Calculated properties

1. Sc<sub>2</sub>ZrNiAu<sub>2</sub>Al<sub>3</sub> in Amm2, No. 38: r2SCAN+rVV10 calculated bandgap energy 0.00 eV
2. W<sub>5</sub>Mo<sub>4</sub>(100) surface in I4/mmm, No. 139, 14.1 Å thick film: HSEsol calculated bandgap energy 0.00 eV
3. Li3ScBi2 in C2/m: LDA calculated bandgap energy 0.00 eV
4. Pd<sub>5</sub>Sn in R32, No. 155: HSE06 calculated bandgap energy 0.00 eV
5. La<sub>4</sub>CoBi<sub>2</sub>(100) surface in I4/mmm, No. 139, 12.4 Å thick film: PBEsol calculated bandgap energy 0.00 eV
6. ordered Sn<sub>0.2</sub>Ge<sub>0.8</sub>S<sub>0.2</sub>Se<sub>0.8</sub>(11-20) surface in R3m, No. 160, 5.9 Å thick film: HLE16 calculated bandgap energy 1.30 eV
7. Ga3InAs3Sb in Cm: r2SCAN+D3(BJ) calculated bandgap energy 0.00 eV
8. NbCo3NiAg in R3m: rMGGAC calculated bandgap energy 0.00 eV
9. Na3AuO2 in P42/mnm: HSE06 calculated bandgap energy 3.07 eV
10. PbSn<sub>2</sub>Se<sub>2</sub>Te(11-20) surface in P3m1, No. 156, 6.5 Å thick film: MS-B86bl calculated bandgap energy 0.60 eV
11. Sc<sub>2</sub>RuBi(110) surface in P4/mmm, No. 123, 6.9 Å thick film: LDA calculated bandgap energy 0.00 eV
12. SrTe(10-10) surface in P6<sub>3</sub>/mmc, No. 194, 4.0 Å thick film: PBEsol calculated bandgap energy 1.71 eV [lab value: bulk SrTe (Fm-3m): smallest direct gap = 3.6 eV (optical spectroscopy)]
13. Sr<sub>3</sub>Al<sub>2</sub>Ge<sub>4</sub> in C2/m, No. 12: HSE12 calculated bandgap energy 0.00 eV
14. HfPdZn2 in F-43m: r2SCAN+rVV10 calculated bandgap energy 0.00 eV
15. NaBeSb in P4/nmm, No. 129: HSE06 calculated bandgap energy 1.01 eV
16. Fe5O8 in C2/m, (100) surface, 9.5 Å film: HSE12s calculated bandgap energy 2.82 eV
17. Al<sub>3</sub>PAs<sub>2</sub>(100) surface in C2, No. 5, 5.9 Å thick film: PBEsol calculated bandgap energy 0.19 eV
18. YZr<sub>2</sub>Zn(110) surface in P4mm, No. 99, 7.0 Å thick film: HSE06 calculated bandgap energy 0.00 eV
19. Ti<sub>2</sub>Al<sub>3</sub>(100) surface in I4/mmm, No. 139, 4.2 Å thick film: PBEsol calculated bandgap energy 0.00 eV
20. Li2BaSiTe4 in I-42m: SOGGA calculated bandgap energy 0.66 eV
21. PbTe<sub>2</sub>(001) surface in Pnnm, No. 58, 11.8 Å thick film: HSE06 calculated bandgap energy 0.55 eV
22. Ga<sub>6</sub>PSb<sub>5</sub> in C2, No. 5: PBE0-1/3 calculated bandgap energy 2.08 eV
23. Pd<sub>5</sub>PtGe<sub>3</sub> in Amm2, No. 38: PBEsol calculated bandgap energy 0.00 eV
24. Sc<sub>2</sub>Zr<sub>3</sub>C<sub>4</sub>(001) surface in C2/m, No. 12, 14.1 Å thick film: r2SCAN+SOC calculated bandgap energy 0.00 eV
25. ordered HgSe<sub>0.25</sub>S<sub>0.25</sub>Te<sub>0.5</sub> in C2, No. 5: optPBE-vdW calculated bandgap energy 0.00 eV
26. W3Mo in P4/nmm, (100) surface, 4.7 Å film: HSE06 calculated bandgap energy 0.00 eV
27. TiPd2O6 in P-31m: evGW@r2SCAN calculated bandgap energy 2.00 eV
28. TaCo<sub>2</sub>NiSi<sub>5</sub>(11-20) surface in P3m1, No. 156, 3.8 Å thick film: TASK calculated bandgap energy 0.00 eV
29. Sc<sub>3</sub>GeS<sub>2</sub>(11-20) surface in P-3m1, No. 164, 3.7 Å thick film: HSE06 calculated bandgap energy 0.00 eV
30. SrIrO<sub>4</sub> in C2/c, No. 15: HSE06 calculated bandgap energy 0.00 eV
31. CsVCl<sub>6</sub>(010) surface in C2/m, No. 12, 6.9 Å thick film: HSE03 calculated bandgap energy 1.89 eV
32. Sc<sub>6</sub>As<sub>2</sub>S in C2/m, No. 12: r²SCAN calculated bandgap energy 0.00 eV